crystal & space group & method & formation enthalpy [eV per atom] & experiment \\
\hline
Hg2MgS3 & Cmc2_1, #36 & DFT-HSE06 & -0.7 & - \\
Cu4LiNb & F-43m, #216 & DFT-r2SCAN & 0.1 & - \\
CaHfPt2Sn & I-4m2, #119 & optB86b-vdW & -0.8 & - \\
niobium diboride & R-3m, #166 & r²SCAN-L & -0.3 & NbB2 (P6/mmm): formation enthalpy = -247 kJ/mol (298 K, oxygen bomb calorimetry) \\